{"compound": "ordered InP0.5As0.5", "space_group": "Cm", "system": "As(P)^{0} defect (site 1 of 2), 32-atom cell", "method": "r²SCAN0", "calculated widest gap near the Fermi level [eV]": 1.639, "calculated gap between filled and empty levels [eV]": 1.639}
{"compound": "In2AsBi", "space_group": "I-42d", "system": "(110) surface, 9.2 Å film", "method": "sX-LDA", "calculated band gap [eV]": 0.73}
{"compound": "AgCsO", "space_group": "I4/mmm", "method": "HSE06", "lattice constant a [Å]": 10.34, "lattice constant c [Å]": 6.239, "experiment": "a = 10.243, c = 6.168 Å (diffraction)"}
{"compound": "Cu3Pt4W", "space_group": "I4/mmm", "system": "(100)-oriented surface, 9.7 Å film", "method": "r²SCAN+SOC", "remark": "doubtful: it includes the strain energy of another functional's geometry", "surface energy [J/m2]": 2.28}
{"compound": "NbSn3S8", "space_group": "P3m1", "system": "Br substituting for S (site 3 of 8), 1 in 24", "method": "r²SCAN+D3(BJ)", "remark": "doubtful: the cells may differ in a second way, such as a distortion that only some of them made, so their differences needn't come from the stated change", "substitution energy [eV]": 0.32}
{"compound": "Cl2H2MgO", "space_group": "Pnma", "system": "(100)-oriented surface, 8.8 Å film", "method": "N12-SX", "calculated band gap [eV]": 6.18}
{"compound": "BrCuI3In", "space_group": "P1", "system": "Ga(In) defect, 1 in 5", "method": "PBEsol", "calculated widest gap near the Fermi level [eV]": 1.322, "calculated gap between filled and empty levels [eV]": 1.322}
{"compound": "In8P3As5", "space_group": "R3m", "system": "neutral In vacancy (site 3 of 8), 48-atom cell", "method": "PBEsol", "calculated gap between filled and empty levels [eV]": 0.000}
{"compound": "chalcopyrite BCuS2", "system": "Co(Cu) defect, 1 in 8", "method": "MACE-MPA-0 (machine-learned potential)", "substitution energy [eV]": 0.60}
{"compound": "F8Ge2Zr", "space_group": "C2/m", "system": "free-standing 2D crystal, 2 layers", "method": "HSE06", "electron affinity [eV]": 1.93}
{"compound": "Ca2GeO6Ti", "space_group": "I4/m", "method": "r2SCAN", "energy of formation [eV/atom]": -3.01}
{"compound": "NbV4Ru", "space_group": "Amm2", "method": "PBEsol", "energy of formation [eV/atom]": -0.16}